Simulation summary

crystal	symmetry	theory	volume [Å³/atom]	experimental value
CuCdGaS3	No. 9	HSE06+D3	20	-
As2O5	No. 19	r2SCAN meta-GGA	12	volume = 12.07 Å³/atom (diffraction)
ZnAlSbTe	R3m	r2SCAN+rVV10	29	-
LiBaPO4	No. 173	r2SCAN meta-GGA	14	-